Computed values

Ca₃In₂O₆ [I4/mmm] / DFT (r2SCAN) / volume: 14.6 Å³/atom
Sn3Te4 [R-3m], +0.75% biaxial strain in the (0001) plane / TM / theoretical band gap: 0.00 eV
LaB₆ [Pm3̄m] / PET-OMat-S (machine-learned potential) / longitudinal speed of sound in a polycrystal: 8.418 km/s / transverse speed of sound in a polycrystal: 5.080 km/s / elastic Debye temperature: 769.8 K; vs lab value: Debye temperature = 404 K (298 K, from elastic constants, derived from measured elastic constants)
BaSi7P10 [P1], +0.8% biaxial strain in the (001) plane / DFT (PBEsol) / hole mass (harmonic mean over directions): 0.916 m_e / energy relative to the unstrained cell: 1.020 meV/atom / mean in-plane stress, positive in tension: 1.065 GPa
RbKAgSb [P6̄m2] / SevenNet-l3i5 (machine-learned potential) / volume: 35.0 Å³/atom
double perovskite Sr₂FeNbO₆ [I4/m] / vdW-DF2 (remark: not the ground state; doubtful) / hole mass (harmonic mean over directions): 0.794 m_e
NbMoWReSe₈ [Pmm2], +0.75% equibiaxial strain in (010) / DFT (LDA) / density of states within about 0.4 eV of the Fermi level: 0.412 states/eV per atom
Ga₂Al₂P₃Sb [R3m] / PET-MAD-S 1.6 (machine-learned potential) (remark: without LO-TO splitting) / highest zone-center phonon frequency: 445 cm-1
Y₂Sc₂Ge₂N [I4/mmm] / PET-OMAD-S (machine-learned potential) / formation energy: -1.31 eV/atom
LaFeSi [P4/nmm], -1.5% equibiaxial strain in (100) / DFT (r2SCAN) / volume: 19.6 Å³/atom
BaTiO₃ [P6₃/mmc] / OFR2 / theoretical smallest direct gap: 1.782 eV; vs lab value: BaTiO3 (tetragonal, P4mm): smallest direct gap = 3.13 eV (single crystal, 298 K, from k^2 extrapolation, optical absorption edge)
hcp Li / MEAM (force field) / volume: 21.3 Å³/atom; vs lab value: volume = 21.34 Å³/atom (78 K, diffraction)